Calculated properties

Formula & Symmetry & Case & measured & Theory & Remark & Result \\
\hline
Mg19SiN10Te2 & P6_3/mmc & - & - & DFT (r2SCAN) & - & net magnetization 0.0 Bohr magnetons per atom \\
SrCuSb2O5 & P1 & - & - & DFT (r2SCAN) & - & mass density 5.34 g/cm^3; energy relative to competing phases 200 meV atom⁻¹; cohesive energy (E_coh) 4.40 eV per atom \\
V3AlBi & R3m & - & - & r2SCAN+rVV10 & - & ΔHf -0.2 eV per atom \\
MgCo2Si4O10F2 & C2/m & - & - & r2SCAN+U+rVV10 & - & volume per atom 12 A^3/atom \\
spinel manganese dioxide & - & - & MnO2 (P42/mnm): band gap 0.26 eV (powder); MnO2 (pyrolusite, P42/mnm): density 5.026 g/cm³ (specific gravity) & hybrid DFT (HSE06) & - & calculated smallest direct band-gap energy Eg,dir 3.70 eV; mass density 4.49 g/cm^3 \\
chlorate of potash & I-42m & - & - & DD-RSH-CAM & - & calculated difference between the lowest direct and fundamental band gaps (E_dir − Eg) in DD-RSH-CAM 0.02 eV \\
Y3TiPd12(100) & Im-3m & - & - & DFT (r2SCAN) & - & surface formation energy 1.8 J m-2 \\
Co2PtCu2 & P4/mmm & - & - & DFT (r2SCAN) & - & shear modulus 80 GPa; modulus of elasticity 211 GPa \\
iron digermanide & I4/mcm & - & - & DFT (r2SCAN) & - & shear modulus 88 GPa; modulus of elasticity 212 GPa \\
Mg2AlNbO6 & R3 & - & - & DFT (r2SCAN) & - & ΔHf -3.0 eV per atom \\
V6ZnSn & Pmm2 & - & - & DFT (r2SCAN) & the magnetic order is undecided & net magnetization 0.0 Bohr magnetons per atom \\
LaScC2 & P-1 & - & - & r2SCAN+rVV10 & - & volume per atom 17 A^3/atom \\
Pd5As3 & P3121 & - & - & r2SCAN+rVV10 & - & mass density 9.63 g/cm^3; energy relative to competing phases 58 meV atom⁻¹; cohesive energy (E_coh) 4.25 eV per atom; density of states at the Fermi level 0.51 per eV per atom \\
Cu5NbO4 & P2/c & - & - & DFT (r2SCAN) & - & mass density 6.58 g/cm^3; energy relative to competing phases 208 meV atom⁻¹; cohesive energy (E_coh) 4.76 eV per atom; density of states at the Fermi level 0.31 per eV per atom \\
Ba2HfReO6 & Fm-3m & - & - & DFT (r2SCAN) & - & ΔHf -3.0 eV per atom \\
ZrNbN2 & R-3m & - & - & DFT (r2SCAN) & - & volume per atom 11 A^3/atom \\
V4MnIr & P3m1 & - & - & the learned potential PET-OMATPES, at its own relaxed structure and not DFT's & - & volume V after geometry optimisation with a machine-learned force field 12.75 A^3/atom; MLIP formation energy (MLIP-relaxed structures) -0.368 eV per atom; machine-learned force field energy above the hull of competing phases at MLFF-optimised geometries 80 meV atom⁻¹ \\
Cd4Zn7CoMo12O48 & C2 & - & - & r2SCAN+U & - & mass density 1.80 g/cm^3; energy relative to competing phases 86 meV atom⁻¹ \\
rhodium dioxide & P-3m1 & - & RhO2 (P42/mnm): density 7.2 g/cm³ & r2SCAN+rVV10 & - & mass density 6.74 g/cm^3; cohesive energy (E_coh) 4.61 eV per atom; density of states at the Fermi level 0.571 per eV per atom \\
NiGaTe2 & I-42d & - & - & r2SCAN+rVV10 & - & ΔHf -0.2 eV per atom \\
manganese arsenide & Fm-3m & - & MnAs (phase not stated): saturation moment per atom 1.7 μB (low-temperature saturation value) & DFT (r2SCAN) & - & net magnetization 2.0 Bohr magnetons per atom \\
MgMn7 & Im-3m & - & - & DFT (r2SCAN) & - & mass density 5.45 g/cm^3; cohesive energy (E_coh) 3.00 eV per atom; density of states at the Fermi level 0.618 per eV per atom \\
MnNiP & P-62m & - & - & DFT (r2SCAN) & - & net magnetization 0.0 Bohr magnetons per atom \\
Fe5Co3Ni2 & R-3m & double counting: fixed, bands: pbesol, kelvin: 600 & - & PBEsol+DMFT at 600 K with a fixed double counting, paramagnetic & - & PM-state E_gap (DMFT) 0.0 eV; maximum persistent local magnetic moment along one axis in the paramagnetic state (DMFT) 2.46 μB; largest DMFT instantaneous on-site magnetic moment (z component) 2.71 μB \\